DFT (LDA) run on orthorhombic Ag2TiSTe2 (space group Cmc2_1) (remark: doubtful: a reported test of magnetic order or of stability may not show what is said of it) finished: volume per atom = 22.1 A^3/atom
DFT (LDA) run on In4Al2As3P3 (space group P3m1) finished: hole effective mass m_h* harmonically averaged over directions = 0.132 m₀
MS-PBEl run on tetragonal CaScSb (space group I4/mmm) finished: density of electronic states g(E) within roughly 0.2 eV on either side of the Fermi level = 1.086 states/eV per atom
DFT-HSE06 run on rhombohedral GaAl6N3P4 (space group R3m) (remark: doubtful: the gap is so narrow that the bands may be inverted) finished: hole effective mass m_h* harmonically averaged over directions = 0.410 m₀
r2SCAN+SOC run on rhombohedral Al5P3BiSb (space group R3m) finished: computed band gap E_g = 0.00 eV
DFT-r2SCAN run on tetragonal Sr3PbSe4 (space group P4/mmm), (001) biaxial strain, ε = -1% finished: volume per atom = 30.0 A^3/atom
DFT-r2SCAN run on corundum-type vanadium sesquioxide (space group R-3c), uniaxial strain ∥ [0001]: +0.8% finished: total magnetic moment per atom = 0.80 Bohr magnetons per atom
PBEsol+U run on tetragonal AgZn2BO4 (space group I-42m) finished: computed smallest direct gap = 1.584 eV
N12 run on FePdPt2 (space group P4/mmm), -1.5% uniaxial strain along [110] finished: total magnetic moment per atom = 1.05 Bohr magnetons per atom
HISS run on monoclinic Mg2Sn2P3As (space group C2), (001) biaxial strain, ε = +1.5% (remark: without LO-TO splitting) finished: maximum zone-center phonon frequency (no LO-TO splitting) = 362 cm-1
PET-OMAD-S+D3(BJ) (machine-learned potential) run on rhombohedral zirconium disulfide (space group R-3m), (0001) biaxial strain, ε = -0.5% finished: strain-induced change in total energy = 0.504 meV per atom, average in-plane stress (tensile positive) = -0.799 GPa
OFR2 run on hexagonal MgAu6In (space group P-6m2) finished: formation energy = -0.26 eV atom⁻¹
rVV10 run on ZrTi2SSe5 (space group Cm) finished: density of electronic states g(E) within roughly 0.2 eV on either side of the Fermi level = 0.224 states/eV per atom
DFT-r2SCAN run on cubic diamond (carbon), (110) biaxial strain, ε = +3% (remark: without LO-TO splitting) finished: maximum zone-center phonon frequency (no LO-TO splitting) = 1301 cm-1; vs expt.: unstrained C (diamond, Fd-3m): highest zone-centre phonon = 1332 cm⁻¹ (single crystal, Raman)
DFT (LDA) run on trigonal Be3Mn3Se4Te2 (space group P3m1) (remark: not the ground state) finished: total magnetic moment per atom = 1.14 Bohr magnetons per atom
optB88-vdW run on monoclinic KGaGeSe2S2 (space group C2) finished: volume per atom = 27.7 A^3/atom
DFT-HSE06 run on Sn5Se6 (space group C2/m) finished: volume per atom = 27.6 A^3/atom
DFT-HSE06 run on MgScPdSn (space group F-43m) finished: wavenumber of the lowest-lying optical phonon at the Brillouin zone centre (negative if imaginary) = 12.41 cm-1
DFT (LDA) run on PbZn3Se3Te (space group R3m) finished: volume per atom = 26.3 A^3/atom
optB88-vdW run on tetragonal Y2ScInO (space group P4/mmm) finished: formation energy = -1.59 eV atom⁻¹
DFT-PBEsol run on tetragonal yttrium niobate (space group I4_1/a) finished: volume per atom = 12.1 A^3/atom; vs expt.: YNbO4 (C2/c): volume = 12.22 Å³/atom (diffraction)
DFT-r2SCAN run on LiTaIrAl (space group F-43m), +3% biaxial strain in the (001) plane finished: static dielectric constant = 33.3
G0W0+BSE run on CaSbO2Cl (space group P21/m) finished: E_B of the lowest-lying direct exciton = 0.804 eV, lowest dipole-allowed exciton energy = 5.259 eV, BSE refractive index at 589 nm = 2.029
DFT-PBEsol run on orthorhombic Mg2RuGa (space group Imm2) finished: volume per atom = 15.8 A^3/atom
GFN1-xTB (tight binding) run on trigonal TaMo3S4Se4 (space group P3m1) (remark: doubtful: it relaxed to a cell whose proportions differ from the given one's by over 8%) finished: volume per atom = 18.6 A^3/atom
r2SCAN+rVV10 run on PtS (space group P42/m), -3% uniaxial strain along [110] finished: strain-induced change in total energy = 7.626 meV per atom, uniaxial stress (tension positive) = -4.714 GPa
DFT-PBEsol run on tetragonal Mo3Al2Cu3 (space group P-4m2) finished: volume per atom = 13.7 A^3/atom
LAK run on A15 Nb3Pt finished: formation energy = -0.49 eV atom⁻¹
HSE03 run on cubic ScCo2Sn (space group Fm-3m) finished: computed band gap E_g = 0.00 eV
MACE-MPA-0 (machine-learned potential) run on tetragonal Cs3Ag2Cl2Br3 (space group I4/mmm) finished: volume per atom = 39.4 A^3/atom
DFT-PBEsol run on rhombohedral ScC3O6H3 (space group R3m) finished: static dielectric constant = 10.7
DFT-PBEsol run on orthorhombic CuSi (space group Immm), P = 5 GPa finished: density of electronic states g(E) within roughly 0.2 eV on either side of the Fermi level = 0.252 states/eV per atom, mean magnitude of the group velocity on the Fermi surface = 8.288 10⁵ m/s